Simulation summary

At the MS2 level, half-Heusler FeTaSb shows an atomic volume of 16.9 Å3/atom.

Experiment gives TiS2 (P-3m1) a volume of 19.14 Å³/atom (diffraction). According to PBE+D3(BJ), titanium disulfide (No. 164) has an atomic volume of 17.9 Å3/atom.

At the PET-OMat-S (machine-learned potential) level, NbZr3C4 (No. 166) (-1% biaxial strain in the (0001) plane) shows an atomic volume of 12.4 Å3/atom.

According to PET-OMat-S (machine-learned potential), KGeAsCl2 (P-6m2) has an atomic volume of 30.6 Å3/atom.

In experiments on unstrained FeSe (P4/nmm), the volume is 19.66 Å³/atom (295 K, diffraction). According to rev-vdW-DF2, iron selenide (No. 129) (-1.5% uniaxial strain along [110]) (remark: doubtful) has an atomic volume of 18.0 Å3/atom.

According to PBE, NbTaO5 (No. 107) has an atomic volume of 19.1 Å3/atom.

According to GFN1-xTB (tight binding), AlGaAs2 (No. 8) (-0.8% uniaxial strain along [100]) has an atomic volume of 22.7 Å3/atom.

According to SevenNet-l3i5 (machine-learned potential), half-Heusler NiHfSi has an atomic volume of 16.3 Å3/atom.

At the PET-OMat-S+D3(BJ) (machine-learned potential) level, 1T-hafnium disulfide (No. 164) shows an atomic volume of 21.5 Å3/atom.

Measurements on SiO2 (P41212) find a volume of 14.27 Å³/atom (diffraction). At the PBEsol level, alpha-cristobalite SiO2 (P41212) shows an atomic volume of 14.7 Å3/atom.

According to PET-OMat-S (machine-learned potential), In4Ni3Pt (No. 146) has an atomic volume of 16.7 Å3/atom.

According to LDA, Cu3S2Se (No. 187) (-1.2% uniaxial strain along [0001]) has an atomic volume of 16.9 Å3/atom.

At the PBE level, Al2Sc3N5 (No. 139) shows an atomic volume of 10.4 Å3/atom.

According to PBEsol, Zr3CN2 (No. 164) has an atomic volume of 12.1 Å3/atom.

According to PBE, PdCo (No. 221) has an atomic volume of 13.6 Å3/atom.

At the MACE-MPA-0 (machine-learned potential) level, SnGeS2 (Cm) shows an atomic volume of 23.2 Å3/atom.

According to PBEsol, V2BiTaLi4O12 (No. 146) (+1.6% biaxial strain in the (0001) plane) has an atomic volume of 10.4 Å3/atom.

According to Stillinger-Weber (force field), Cd7S2Se5 (No. 160) has an atomic volume of 26.8 Å3/atom.

According to PBE, Fe3RuSi4 (No. 146) (-0.5% biaxial strain in the (0001) plane) has an atomic volume of 11.6 Å3/atom.

According to PBE+U, Cr4Y2Sr6O15 (No. 5) has an atomic volume of 14.9 Å3/atom.

At the r2SCAN level, InBSi (No. 194) shows an atomic volume of 17.4 Å3/atom.

According to PBE, orthorhombic ZnSiN2 (Pna21) has an atomic volume of 10.6 Å3/atom.

At the PBE level, ZnSiPBi (No. 160) shows an atomic volume of 25.2 Å3/atom.

At the r2SCAN level, BiKTe2 (No. 166) (+1.6% biaxial strain in the (0001) plane) shows an atomic volume of 37.9 Å3/atom.

At the PBE level, Cs2PbCl3I3 (R3m) shows an atomic volume of 42.1 Å3/atom.

According to PBE, Hg5Cd5S2Se8 (No. 8) has an atomic volume of 29.6 Å3/atom.

According to PBEsol+D3(BJ), In3Li (No. 221) has an atomic volume of 21.0 Å3/atom.

At the PET-MAD-S 1.6 (machine-learned potential) level, AlSc3YN5 (No. 160) shows an atomic volume of 11.3 Å3/atom.

According to PET-OMat-S (machine-learned potential), AlIn3As4 (No. 6) has an atomic volume of 28.0 Å3/atom.

According to PBEsol, NbTaLiNaO6 (No. 146) (+0.75% biaxial strain in the (0001) plane) has an atomic volume of 11.5 Å3/atom.

At the LDA level, Ga4TeSe2S (No. 156) shows an atomic volume of 24.3 Å3/atom.

According to rigid-ion Morse (force field), CoMgO2 (No. 8) has an atomic volume of 12.0 Å3/atom.